Cs2CdSe2O6 (R-3m): theory against experiment

### Lattice constant c
| source | value | notes |
|---|---|---|
| DFT (r2SCAN) | 20.95 Å | calculated |
| DFT (PBEsol) | 20.7 Å | calculated |
| DFT (LDA) | 20.16 Å | calculated |
| experiment | 20.801 Å | 298 K, diffraction |

### Lattice constant a
| source | value | notes |
|---|---|---|
| DFT (PBEsol) | 5.826 Å | calculated |
| DFT (r2SCAN) | 5.852 Å | calculated |
| DFT (LDA) | 5.752 Å | calculated |
| experiment | 5.825 Å | 298 K, diffraction |

### Volume
| source | value | notes |
|---|---|---|
| revTPSS | 19.02 Å³/atom | calculated |
| hybrid DFT (HSE06) | 19.08 Å³/atom | calculated |
| MACE-MPA-0 (machine-learned potential) | 19.85 Å³/atom | calculated |
| SevenNet-0+D3(BJ) (machine-learned potential) | 18.85 Å³/atom | calculated |
| DFT (r2SCAN) | 18.76 Å³/atom | calculated |
| PET-OMat-S (machine-learned potential) | 19.73 Å³/atom | calculated |
| SevenNet-l3i5+D3(BJ) (machine-learned potential) | 19.1 Å³/atom | calculated |
| DFT (LDA) | 17.51 Å³/atom | calculated |
| DFT (PBE) | 19.79 Å³/atom | calculated |
| PET-MAD-S 1.6 (machine-learned potential) | 18.72 Å³/atom | calculated |
| DFT (PBEsol) | 18.44 Å³/atom | calculated |
| experiment | 18.52 Å³/atom | 298 K, diffraction |